DFT results

r2SCAN+DMFT at 600 K with a fixed double counting, paramagnetic predicts that LiMgSc5V2N8 [P3m1, no. 156] (double counting: fixed, bands: r2scan, kelvin: 600) has a paramagnetic DMFT band gap of 0.0 eV, a largest long-lived local moment of the paramagnet along a single axis from dynamical mean-field theory of 0.69 Bohr magnetons and a maximum DMFT instantaneous local moment √⟨m_z²⟩ of 1.86 Bohr magnetons.

r2SCAN+U gives YFeSc2O6 [P6_3/mmc, no. 194] a calculated density of 3.58 g cm⁻³ and an energy above the convex hull of competing phases of 313 meV per atom.

r²SCAN gives AgGeF3 [P2_1/c, no. 14] a ΔH_f of -1.92 eV per atom.

r2SCAN+rVV10 predicts that CaPm2TlN(001) [P4/mmm, no. 123] has a surface energy γ of 1.16 J/m2.

r2SCAN+U gives Co2Fe6VO8(PO4)3 [P1, no. 1] a highest magnetic moment on any atom of 3.91 Bohr magnetons, a μ_0M of 0.00 T and a min(E_non-FM) − E_FM of -76 meV per magnetic atom.

In experiments on AlBO3 (R-3c), the volume is 7.91 Å³/atom (diffraction). HSE gives calcite-type aluminum orthoborate a V/N of 7.9 Å³/atom.

r2SCAN+U gives Zn2Ti2O5 [Cmc2_1, no. 36] a ΔH_f of -2.54 eV per atom.

a fit to the RPA's screening (on r2SCAN's bands) gives Ba(BF4)F [P2_1, no. 4] an inverse screening length μ of 1.45 Å⁻¹.

r2SCAN+DMFT at 600 K with a fixed double counting gives Sr5La3Ga2V6O24 [Cm, no. 8] (double counting: fixed, bands: r2scan, kelvin: 600) a magnetic-ion contribution to the states at the poorer edge of the DMFT gap (0 if there is no gap or a wide band sets it) of 0.00 %.

r2SCAN+rVV10 gives Zn3CoTe5 [P21/c] a V/N of 26.8 Å³/atom.

r2SCAN+U+rVV10 gives Bi2VO4 [C2/c, no. 15] a net magnetic moment μ of 0.00 μB/atom.

r2SCAN+U gives InVO3 [Ibca, no. 73] a calculated density of 6.04 g cm⁻³ and an energy above the convex hull of competing phases of 41 meV per atom.

r2SCAN+U predicts that Ni2V2O7 (nickel pyrovanadate) [C2/c, no. 15] has a compression modulus of 94 GPa.

r²SCAN predicts that CuAl [Pnma, no. 62] has a net magnetic moment μ of 0.00 μB/atom.

r2SCAN+rVV10 gives LiBiSe2 [Fd-3m, no. 227] an elastic shear modulus of 26 GPa and a Young's modulus of elasticity of 64 GPa.

r2SCAN+DMFT at 600 K with J = 1.2 eV and a fixed double counting gives Mn2VSi [Fm-3m, no. 225] (j: 1.2, double counting: fixed, bands: r2scan, kelvin: 600) a magnetic-ion contribution to the states at the poorer edge of the DMFT gap (0 if there is no gap or a wide band sets it) of 0.00 %.

the RPA on a reaction (on r2SCAN's orbitals) gives Sr2RuH6 [Fm-3m, no. 225] (reaction: release_H2) an energy cost of H2 loss within the random-phase approximation (RPA) of 1.88 eV per molecule.

r²SCAN gives ScGa3O6 [P-1] a V/N of 11.1 Å³/atom.

r²SCAN predicts that Sr5O3 [Cmcm, no. 63] has a net magnetic moment μ of 0.00 μB/atom.

r²SCAN predicts that EuNb2V2 [I4/mmm, no. 139] has a ΔH_f of 0.32 eV per atom.

r²SCAN gives MoCo(001) [P2_1/m, no. 11] a surface energy γ of 2.48 J/m2.

Experiment gives TeSeO4 (P1) a volume of 15.14 Å³/atom (diffraction). r2SCAN+rVV10 predicts that TeSeO4 [P2_1, no. 4] has a V/N of 14.5 Å³/atom.

Experiment gives GaPO4 (trigonal, P3121) a density of 3.567 g/cm³. r²SCAN gives CrVO4-type gallium phosphate [Cmcm, no. 63] a calculated density of 4.43 g cm⁻³, an energy above the convex hull of competing phases of 29 meV per atom and an E_coh per atom of 5.21 eV per atom.

r2SCAN, by a search for non-collinear orders predicts that SrTiIrO6 [P312, no. 149] has a net magnetic moment (non-collinear calculation) of 0.00 μB per formula unit.

the Hubbard-I limit (on PBEsol, with multiplets scaled as the lanthanides' are) predicts that Cm2Zr2O7 [Fd-3m, no. 227] has a valency of the f-element ion within the Hubbard-I approximation of 3 and a valence-band-to-f charge-transfer energy in the Hubbard-I approximation of 6.6 eV.

r2SCAN+rVV10 gives CaMnTiN3 [Pnma] a V/N of 10.8 Å³/atom.

r2SCAN+rVV10 predicts that ScNiZn3Bi4 [Pm, no. 6] has a calculated density of 9.20 g cm⁻³, an energy above the convex hull of competing phases of 83 meV per atom, an E_coh per atom of 2.91 eV per atom and a D(E_F) of 0.29 per eV per atom.

HSE06+D3 gives Sc2Sn3Sb2S12 [C2/m, no. 12] a computed electronic band gap of 0.51 eV.

r2SCAN+U predicts that CoIrO3 [C2/m, no. 12] has a highest magnetic moment on any atom of 2.40 Bohr magnetons, a μ_0M of 0.00 T and a min(E_non-FM) − E_FM of -35 meV per magnetic atom.

r²SCAN gives Ca2MnRuO6(112) [P2_1/c, no. 14] a workfunction of 5.01 eV.

r²SCAN gives Sc7Pd3H5 [P6_3mc, no. 186] a ΔH_f of -0.62 eV per atom.

r2SCAN+U predicts that Li5NiO4 [Pmmn, no. 59] has a ΔH_f of -1.78 eV per atom.